Simulation summary

Q: What does vdW-DF3-opt1 give for B5N4Sb [No. 44] (cell parameters taken from B5N4As)?
A: The density of states within about 0.2 eV of the Fermi energy is 0.107 states/eV per atom.

Task: estimate the r2SCAN+rVV10 result for CdSiO3 [No. 51] (remark: doubtful).
Answer: hole eff. mass (directional harmonic avg.) 2.739 m_e

Q: What does PET-MAD-S 1.6 (machine-learned potential) give for CsCl-type HfRu (-1.5% [111] uniaxial strain)?
A: The elastic strain energy is 2.322 meV/atom and the uniaxial stress (tension positive) is -2.862 GPa.

Task: estimate the rVV10 result for C14H9I [Pnma] (at 6 GPa) (remark: without LO-TO splitting).
Answer: highest phonon wavenumber at q = 0 (without LO–TO splitting) 3172 cm⁻¹

Task: estimate the DFT (LDA) result for C5H4N2S2 [No. 11].
Answer: theoretical energy gap 0.6 eV

Task: estimate the DFT-HSE06 result for GePb5C5Sn [No. 25] (remark: doubtful: it includes the strain energy of another functional's geometry).
Answer: E_form 1.3 eV atom⁻¹

Task: estimate the DFT-HSE06 result for InAl3N2As2 [No. 160].
Answer: theoretical energy gap 0.0 eV

Q: What does M06 give for Cs4Au2AsP [No. 38]?
A: The theoretical energy gap is 2.1 eV.

Task: estimate the DFT-HSE06 result for Pt2VMo2Se10 [No. 164] (remark: doubtful: it includes the strain energy of another functional's geometry).
Answer: E_form -0.5 eV atom⁻¹

Q: What does DFT (LDA) give for PbPo [No. 216]?
A: The E_form is 0.1 eV atom⁻¹.

Task: estimate the PBEsol+SOC result for Sc3CoPt2 [No. 123].
Answer: magnetic moment per atom 0.1 μB/atom

Task: estimate the DFT-HSE06 result for Cd4MgZnSe4Te2 [No. 25] (3 GPa).
Answer: theoretical energy gap 1.7 eV

Q: What does DFT-r2SCAN give for K4Mg2SnSi [No. 38]?
A: The B0 is 15 GPa.

Task: estimate the DFT-HSE06 result for Ga3Al5N7Sb [No. 156] (remark: doubtful: it includes the strain energy of another functional's geometry).
Answer: E_form -1.0 eV atom⁻¹

Q: What does DFT-r2SCAN give for HfNiAl [No. 189] (-3.6% strain along the [1-100] axis, no transverse cell relaxation) (remark: doubtful)?
A: The elastic strain energy is 17.14 meV/atom.

Task: estimate the DFT-PBEsol result for PbTiO3 [No. 161].
Answer: absorption edge at α = 10 μm⁻¹ 3.118 eV, reflectivity R(λ = 589 nm) 25.25 %, optical constant n at 589 nm 3.020, k (589 nm) 0.003, optical constant n at 193 nm 2.515 and k (193 nm) 2.071
When PbTiO3 (P4mm) is measured, the refractive index is 2.668 (ceramic, at 633 nm).

Q: What does DFT-PBEsol give for Ag7Ni3 [C2/m]?
A: The magnetic moment per atom is 0.1 μB/atom.

Task: estimate the HSE06+D3 result for C6H10O6 [No. 5] (2 GPa).
Answer: V/N 8 Å3/atom
Experiment gives C6H10O6 (C2) at ambient pressure a volume of 9.23 Å³/atom (296 K, diffraction).

Task: estimate the mBEEF result for Mg2Cd3Se4Te [No. 44] (remark: doubtful: it includes the strain energy of another functional's geometry).
Answer: E_form -0.9 eV atom⁻¹

Q: What does MACE-MPA-0 (machine-learned potential) give for Y6In3O2 [No. 139] (+2.4% equibiaxial strain in (001), other strain components zero)?
A: The elastic strain energy is 11.67 meV/atom and the mean in-plane stress σ∥ (positive = tensile) is 3.064 GPa.

Task: estimate the DFT-PBEsol result for Na2FeO4 [No. 63].
Answer: lattice constant a 5.773 angstrom, b-axis lattice constant 9.204 angstrom, lattice constant c 7.158 angstrom, volumetric mass density 2.896 g/cm^3 and mean NN distance 1.845 angstrom
As measured, it has a = 5.675, b = 9.349, c = 7.16 Å (powder, diffraction cell quoted from ICSD 50478, on the paper's own axes).

Task: estimate the DFT-r2SCAN result for fluorite-type MgF2 [Fm-3m].
Answer: Poisson's ratio (Voigt–Reuss–Hill average) 0.346
Experimentally, MgF2 (P42/mnm) has a Poisson's ratio of 0.269.

Q: What does DFT-HSE06 give for Ti4AuZn3 [No. 123] (remark: doubtful: it includes the strain energy of another functional's geometry)?
A: The E_form is -0.2 eV atom⁻¹.

Task: estimate the evGW0@r2SCAN result for BaBiSe2F [No. 129] (+1.5% strain along the [110] axis, no transverse cell relaxation).
Answer: theoretical energy gap 0.8 eV

Q: What does vdW-DF-C09 give for ZnIrF6 [No. 148]?
A: The magnetic moment per atom is 0.1 μB/atom.

Q: What does DFT (LDA) give for HfTiTa2Si8 [P2] (remark: doubtful: it includes the strain energy of another functional's geometry)?
A: The E_form is -0.6 eV atom⁻¹.

Task: estimate the DFT-HSE06 result for CdSn5Te6 [No. 12] (biaxial ε∥ = +2%, (001) plane).
Answer: theoretical energy gap 0.0 eV

Q: What does MS-PBEl give for BaSrHg2P2 [P-3m1]?
A: The density of states within about 0.2 eV of the Fermi energy is 0.549 states/eV per atom.

Q: What does SOGGA give for C8H10N2O6 [No. 1] (+1.2% [100] uniaxial strain)?
A: The CBM effective mass is 5.26 m_e.

Q: What does DFT-PBEsol give for Ag2HgSiSeTe3 [No. 1]?
A: The V/N is 29 Å3/atom.

Q: What does DFT-r2SCAN give for Sn2Pb2SSe3 [No. 156] (1.5 GPa)?
A: The volumetric change is -4.404 %.

Q: What does DFT-HSE06 give for LiSnNO [Pmmn]?
A: The theoretical lowest direct bandgap is 2.367 eV.